Computed values

| crystal | symmetry | system | theory | remark | result | experiment |
|---|---|---|---|---|---|---|
| cubic Rb₃SF | No. 221 | - | DSH | - | calculated band gap 4.20 eV | - |
| monoclinic La₄SbAs₂Te | No. 10 | - | DFT (PBEsol) | - | ΘD (elastic) 252.3 K | - |
| monoclinic Sn₂Ge₇Si | No. 8 | - | DFT (r2SCAN) | - | lattice parameter along the a axis 21.45 Å; lattice parameter b 4.117 Å; lattice constant c 5.821 Å; ρ 5.194 g cm⁻³; mean NN distance 2.470 Å; angle between the a and c axes of the conventional cell 105.7 ° | - |
| tetragonal MnPd | No. 123 | - | hybrid DFT (HSE06) | not the ground state | magnetic moment 2.34 μB/atom | - |
| monoclinic tantalum diarsenide (TaAs₂) | No. 12 | biaxially strained by +2% in the (001) plane | hybrid DFT (HSE06) | - | calculated band gap 0.00 eV | - |
| monoclinic Ba₂La₂Cu₂Se₃S₃ | No. 6 | - | DFT (r2SCAN) | - | directionally averaged hole effective mass (harmonic mean) 1.497 mₑ | - |
| tetragonal ScZrCoZn | No. 99 | - | MS1 | doubtful: it includes the strain energy of another functional's geometry | formation energy -0.43 eV atom⁻¹ | - |
| tetragonal V₆MoRu | No. 123 | - | DFT (PBEsol) | - | electronic density of states near the Fermi level (within about 0.2 eV) 0.943 states/eV per atom | - |
| W4Se5Te3 | Cm | +3.6% uniaxial strain along [010], other dimensions held | HSE06@PBE | - | calculated band gap 1.15 eV | - |
| orthorhombic RbHg₂ScTe₄ | No. 23 | sheared by +2.25% between the [010] and [100] axes | sX-LDA | - | electron effective mass 0.45 mₑ | - |
| tetragonal dicobalt boride (Co₂B) | No. 140 | - | OFR2 | - | electronic density of states near the Fermi level (within about 0.2 eV) 0.816 states/eV per atom; spin polarization near the Fermi level -43.98 %; largest on-site spin moment 1.170 Bohr magnetons | ordered moment = 0.76 μB (tetragonal I4/mcm, for Co, magnetization) |
| orthorhombic Y₄GeBiSe₂ | No. 74 | under 1 GPa pressure | DFT (r2SCAN) | - | calculated band gap 0.00 eV | - |
| B82 Ni₂In | - | - | DFT (PBEsol) | - | cell volume per atom 13.5 Å³ per atom | volume = 12.97 Å³/atom (diffraction) |
| trigonal Fe₇Al₂ | No. 164 | - | PET-OMat-S (machine-learned potential) | - | min. optical phonon freq. at Γ (imag. as negative) 132.4 cm⁻¹ | - |
| TiTaIrCo5 | Pmm2 | - | PET-OMat-S (machine-learned potential) | - | Hill shear modulus 118.8 GPa; isotropic Young's modulus in the Voigt–Reuss–Hill (VRH) scheme 300.3 GPa; Hill-averaged Poisson ratio 0.264; longitudinal wave velocity of the polycrystalline aggregate 5.535 km/s; polycrystalline transverse sound velocity 3.134 km/s; ΘD (elastic) 449.7 K | - |
| monoclinic thiourea (CH₄N₂S) | No. 14 | - | HSE06+D3 | - | cell volume per atom 11.9 Å³ per atom | volume = 11.88 Å³/atom (diffraction) |
| tetragonal FeGaAl | No. 107 | under 4 GPa pressure | DFT (PBEsol) | - | calculated band gap 0.00 eV | - |
| Zr2CrTi2Mn | Cmcm | - | DFT (LDA) | doubtful: it includes the strain energy of another functional's geometry | formation energy -0.07 eV atom⁻¹ | - |
| orthorhombic Ta₃MoSe₈ | No. 44 | -1% [100] uniaxial strain | r2SCAN+D3(BJ) | - | d_max from Mo to its first coordination shell 2.558 Å; strain averaged over the two transverse directions 0.197 % | - |
| rhombohedral V₃Mo₂ | No. 166 | - | PET-OMat-S (machine-learned potential) | - | min. optical phonon freq. at Γ (imag. as negative) 195.3 cm⁻¹ | - |
| In2SSe2 | Immm | - | DFT (PBEsol) | - | formation energy -0.43 eV atom⁻¹ | - |
| tetragonal Rb₂CoF₄ | No. 139 | uniaxial ε_[110] = +2%, ε⊥ = 0 | PBEsol+DMFT | - | largest persistent d-electron local moment in the paramagnet 2.933 Bohr magnetons; largest unscreened (instantaneous) d-shell local moment 2.945 Bohr magnetons | - |
| trigonal Ge₂Sn₄Se₅Te | No. 156 | - | PET-OMAD-S (machine-learned potential) | - | cell volume per atom 25.5 Å³ per atom | - |
| monoclinic C₄H₄I₂HgN₂ | No. 15 | - | HSE06+D3(BJ) | - | min. optical phonon freq. at Γ (imag. as negative) 22.61 cm⁻¹ | - |
| rhombohedral Ti₂HfVN₄ | No. 160 | +3% (0001) biaxial strain, out-of-plane dimension fixed | DFT (r2SCAN) | - | mean NN distance 2.174 Å; smallest first-neighbour distance of vanadium 2.141 Å; d_max from V to its first coordination shell 2.188 Å | - |
| cubic ScB₃N₄ | No. 215 | - | hybrid DFT (HSE06) | - | calculated Eg^dir 4.832 eV; Hill shear modulus 82.23 GPa; isotropic Young's modulus in the Voigt–Reuss–Hill (VRH) scheme 224.8 GPa; elastic constant C11 427.4 GPa; elastic constant C12 208.9 GPa; elastic constant C44 67.91 GPa | - |
| FeSi2 | Cmce | - | hybrid DFT (HSE06) | - | calculated Eg^dir 1.753 eV; directionally averaged hole effective mass (harmonic mean) 0.263 mₑ | smallest direct gap = 0.89 eV (β, 85 K, optical measurements), hole mass = 0.9 m_e (multi-band fit to Udono's measured conductivity) |
| Pb2P2O7 | C2/m | - | MACE-MPA-0 (machine-learned potential) | - | formation energy -2.11 eV atom⁻¹ | - |
| hexagonal InBi₂ | No. 191 | -0.8% [1-100] uniaxial strain | DFT (PBEsol) | - | electronic density of states near the Fermi level (within about 0.2 eV) 0.510 states/eV per atom; strain energy per atom 0.042 meV per atom; stress along the uniaxial loading direction (positive for tension) -0.045 GPa | - |
| monoclinic zinc antimonate (ZnSb₂O₆) | No. 12 | under 15 GPa pressure | hybrid DFT (HSE06) | - | calculated Eg^dir 3.074 eV; directionally averaged hole effective mass (harmonic mean) 1.188 mₑ | ZnSb2O6 (P42/mnm) at ambient pressure: band gap = 3.35 eV (powder, UV-vis diffuse reflectance) |
| orthorhombic Ti₅Co₆Ni | No. 71 | sheared by +0.75% between the [010] and [100] axes | DFT (r2SCAN) | - | mean NN distance 2.452 Å; smallest first-neighbour distance of cobalt 2.412 Å; d_max from Co to its first coordination shell 2.914 Å | - |
| hexagonal CsScTe₂ | No. 194 | with the lattice vectors of RbScTe₂ | hybrid DFT (HSE06) | - | calculated Eg^dir 2.401 eV; directionally averaged hole effective mass (harmonic mean) 0.372 mₑ | - |